DFT results

[DFT (LDA)] NaTlSSe in I212121: volume = 28.4 Å³ per atom
[DFT-r2SCAN] BaTiO₃ in P2₁/m: volume = 17.8 Å³ per atom; vs observed: BaTiO3 (R3m): volume 12.85 Å³/atom (diffraction)
[rVV10] ordered TiIn₀.₅Ga₀.₅ in P4/mmm: volume = 17.7 Å³ per atom
[AM05] CoNi₃V₂Si₆ in Fmm2: volume = 13.0 Å³ per atom
[DFT-r2SCAN] CsRbCd2P2 in P4mm: volume = 29.0 Å³ per atom
[HSE12s] Sc₆CuAuIn₄ in I4/mmm, biaxial ε∥ = +3%, (001) plane: volume = 21.7 Å³ per atom
[PET-OMat-S (machine-learned potential)] TaCuGe in P6₃/mmc: volume = 15.0 Å³ per atom
[r2SCAN+D3(BJ)] YInSb₂S₈ in C2/m: volume = 23.7 Å³ per atom
[DFT-r2SCAN] Cu3TaS2Te2 in Cmm2: volume = 23.6 Å³ per atom
[optB88-vdW] Ba₃MgO in Pm3̄m, biaxial ε∥ = -2%, (001) plane: volume = 33.8 Å³ per atom
[r2SCAN+D3(BJ)] Hf₂ZrSe₅Te in Cm: volume = 26.5 Å³ per atom
[BLYP] MnGaSi in I4/mmm, biaxial ε∥ = +2%, (001) plane: volume = 14.8 Å³ per atom
[MACE-MPA-0 (machine-learned potential)] SrNiSiGe₂ in Fmm2: volume = 18.9 Å³ per atom
[DFT-r2SCAN] Ti2Co3NiAl6 in I4mm: volume = 12.9 Å³ per atom
[DFT-r2SCAN] Mg₄PdGa in I422: volume = 19.2 Å³ per atom
[DFT-HSE06] Cs₂NaAuO in P4/mmm: volume = 33.0 Å³ per atom